Simulation summary

We ran GFN1-xTB (tight binding) on spinel MgGa2O4 (Fd-3m) (-3% biaxial strain in the (001) plane) and found that its energy relative to the unstrained cell is 6.316 meV/atom and its mean in-plane stress, positive in tension is -3.253 GPa.

We ran GGA-PBEsol on V2S5 (Pbam, #55) (at p = 10 GPa) and found that its density of states within about 0.4 eV of the Fermi level is 0.621 states/eV per atom, its spin polarisation near the Fermi level is 15.81 % and its largest spin moment on one atom is 0.560 μB.

When Ni3Ag3Sn2 (Pm) is calculated with LDA (remark: doubtful: it includes the strain energy of another functional's geometry), the formation energy is 0.00 eV per atom.

We ran HSE06@PBE on ordered MgBr1.5I0.5 (P3m1, #156) (+3% axial strain in the [11-20] direction) and found that its calculated band gap is 3.89 eV.

When AuO2F6 (P-1) is measured, the volume is 13.27 Å³/atom (diffraction). We ran vdW-DF-C09 on AuO2F6 (P-1, #2) and found that its volume is 12.5 Å³ per atom.

When SnZrMg4O8 (P2/m, #10) (ε_biax = +4.5% in the (001) plane) is calculated with r²SCAN, the volume is 11.9 Å³ per atom.

When chalcopyrite GaCuTe2 (+1.5% axial strain in the [001] direction) is calculated with GGA-PBE, the volume is 28.4 Å³ per atom.

Experimentally, GaN (F-43m) has a band gap of 3.3 eV (zincblende, 0 K, direct). When zinc-blende GaN is calculated with LDA, the calculated smallest direct gap is 1.816 eV.

We ran GGA-PBE on C15 Al2Sc (Fd-3m, #227) (-1.5% axial strain in the [111] direction) and found that its density of states within about 0.2 eV of the Fermi level is 0.607 states/eV per atom, its energy relative to the unstrained cell is 2.070 meV/atom and its uniaxial stress, positive in tension is -2.457 GPa.

When Fe2BiSbO6 (Cm, #8) (ε_biax = +2% in the (100) plane) is calculated with LDA, the calculated band gap is 0.00 eV.

When SnNbS4 (P-6m2, #187) is calculated with optB88-vdW, the volume is 21.3 Å³ per atom.

When BaAl2ZrO6 (R32) (at 4.5 GPa) is calculated with HSE06@PBE, the calculated band gap is 5.06 eV.

When TiWO4 (C2/m, #12) is calculated with WC (remark: doubtful: it includes the strain energy of another functional's geometry), the formation energy is -2.54 eV per atom.

When SnSi2Ge3 (I-4m2) (+0.75% biaxial strain in the (001) plane) is calculated with GGA-PBEsol, the strain normal to the (001) plane is -0.611 %.

When Se5S (P1) is calculated with PET-OMat-S+D3(BJ) (machine-learned potential), the volume is 24.9 Å³ per atom.

We ran GGA-PBE on high-temperature tetragonal CuLa2O4 (ε_biax = +2% in the (001) plane) and found that its strain normal to the (001) plane is -1.630 %.

We ran GGA-PBEsol on ZrRuN2 (R-3m) (+3% uniaxial strain along [11-20]) and found that its volume is 10.5 Å³ per atom.

We ran GGA-PBEsol on NiCoSi4 (P4/mmm, #123) (ε_biax = -1.5% in the (001) plane) (remark: without LO-TO splitting) and found that its highest zone-center phonon is 420 cm⁻¹.

We ran GGA-PBE on InGa2P3 (P63mc) (on the lattice of InGa2As3) (remark: doubtful: the gap is so narrow that the bands may be crossed or inverted) and found that its calculated band gap is 0.05 eV.

We ran GFN1-xTB (tight binding) on W3MoSe8 (Pmm2) (+1.6% uniaxial strain along [100]) and found that its electron effective mass is 0.76 electron masses.

We ran r²SCAN on AgCd2CCl (Pmm2) (P4mm order) and found that its lattice constant a is 4.574 Å, its lattice constant b is 4.574 Å, its lattice constant c is 4.428 Å, its density is 6.814 g/cm³ and its mean distance to the nearest neighbour is 2.394 Å.

We ran rSCAN on beta-Li3PO4 (Pmn2_1, #31) (+2.4% uniaxial deformation along [001], cell otherwise fixed) and found that its electron effective mass is 0.60 electron masses.

When tetragonal BiOI (ε_biax = -0.8% in the (001) plane) is calculated with PBE+D3(BJ), the static dielectric constant is 37.4.

When Co2Mn2N (Cmmm, #65) is calculated with GGA-PBEsol (remark: doubtful: it includes the strain energy of another functional's geometry), the formation energy is -0.15 eV per atom.

We ran GGA-PBE on NbNa2NO6 (R32, #155) and found that its volume is 15.5 Å³ per atom.

When TaBiO4 (Cmc2_1, #36) (+0.75% axial strain in the [100] direction) is calculated with GGA-PBE, the electron effective mass is 0.83 electron masses.

We ran vdW-DF-cx on ordered Hf0.25Zr0.75N (C2/m, #12) (+2.4% axial strain in the [100] direction) and found that its density of states within about 0.4 eV of the Fermi level is 0.314 states/eV per atom.

When B3Al2Sb5 (I-4m2) (+0.5% biaxial strain in the (001) plane) is calculated with GGA-PBE, the strain normal to the (001) plane is -0.347 %.

We ran PBEsol+U on a sheet of CuCl2 (remark: doubtful: it relaxed to a cell whose proportions differ from the given one's by over 8%) and found that its magnetic moment is 0.33 μB per atom.

When CuPt-ordered InGaSb2 (R3m) is calculated with GGA-PBEsol, the formation energy is -0.09 eV per atom.

We ran GGA-PBEsol on an isolated sheet of ReSnS4 and found that its formation energy is -0.24 eV per atom.

When HfSi2N4 (Cc, #9) (at p = 4 GPa) is calculated with GFN1-xTB (tight binding), the volume is 11.0 Å³ per atom.